compound  symmetry  system  method  result  measured
HfZrN2  No. 123  -  r2SCAN with the coupling to phonons  electronic specific heat coefficient γ calculated with r2SCAN 5.55 mJ/(mol K²)  -
Lu2ZrO5  No. 15  -  r²SCAN  formation enthalpy -3.8 eV per atom  -
Heusler-type Mn3Si  -  -  r2SCAN+DMFT at 600 K with a fixed double counting  T_vis of a 10 nm metal film from DMFT 15 %; energy gap of the paramagnetic phase in the DMFT optical-response calculation 0.0 eV; conductivity spectral weight from 0 to 0.5 eV in DMFT, normalised to its band-theory value 65 %; optical absorption coefficient α at λ = 5000 nm (DMFT) 23.6 per μm; R(5000 nm) from DMFT 84 %  band gap = 0 eV (a metal, no gap)
LiY4Al3  No. 139  -  r2SCAN, from the optical spectrum  plasma frequency ω_p of the free electrons 2.09 eV  -
K2Te3  Pnma  -  r2SCAN's bands fitted to HSE06's (with spin-orbit coupling)  band-gap energy of the bands employed, from HSE06 with spin-orbit coupling (SOC) 1.22 eV  -
Gd2TiO5  No. 62  -  r2SCAN+U, with HSE06's ε∞  wavenumber of the highest vibrational mode at the Brillouin zone center with TO–LO splitting 878 cm⁻¹; maximum principal refractive index n_max 2.01  -
spinel ZnV2O4  -  (100)-oriented surface  r²SCAN  surface energy γ 1.4 J/m²  -
Pt2AgGa  No. 123  -  r²SCAN  root mean square Fermi velocity 11.69 10⁵ m/s; plasma frequency along the a axis 6.62 eV; plasma energy along the b direction 6.62 eV; plasma frequency ω_p along c 7.59 eV  -